DFT results

| compound | space group | system | functional | remark | formation enthalpy [eV per atom] | measured |
|---|---|---|---|---|---|---|
| intermetallic Ag₂Au | C2/c | - | DFT (PBEsol) | - | -0.05 | - |
| barium strontium zirconium oxide BaSr₃Zr₄O₁₂ | Im-3m | - | DFT (PBE) | - | -3.25 | - |
| GeO₂ | P4₃2₁2 | - | DFT (PBE) | doubtful: it includes the strain energy of another functional's geometry | -1.55 | GeO2 (phase not stated): formation enthalpy = -551 kJ/mol (298 K) |
| Pb6S5Se | P-3m1 | - | MACE-MPA-0 (machine-learned potential) | - | -0.55 | - |
| stishovite (SiO2) | P42/mnm | - | DFT-LDA | doubtful: it includes the strain energy of another functional's geometry | -3.05 | formation enthalpy = -874.4 kJ/mol (stishovite, 298 K) |
| hafnium tungsten carbide Hf₃W₃C₅ | Cm | - | PET-OMat-S (machine-learned potential) | - | -0.51 | - |
| CdFeBr4 | C2/m | sheet, 1 layer | r2SCAN+rVV10 | doubtful: it includes the strain energy of another functional's geometry | -0.98 | - |
| gallium aluminum antimonide GaAlSb₂ | R3m | - | DFT (PBEsol) | doubtful: it includes the strain energy of another functional's geometry | -0.11 | - |
| BaPbSO₅ | Cm | - | DFT (PBE) | - | -1.89 | - |
| Ti₃CN₂ | C2/m | - | r2SCAN meta-GGA | - | -1.68 | - |
| hexagonal CsCdBr₃ | - | - | TPSS | doubtful: it includes the strain energy of another functional's geometry | -1.37 | formation enthalpy = -743 kJ/mol (powder, 298.1 K, solution calorimetry) |
| Sn3Si4Ge7 | R3m | - | DFT (PBEsol) | doubtful: it includes the strain energy of another functional's geometry | 0.09 | - |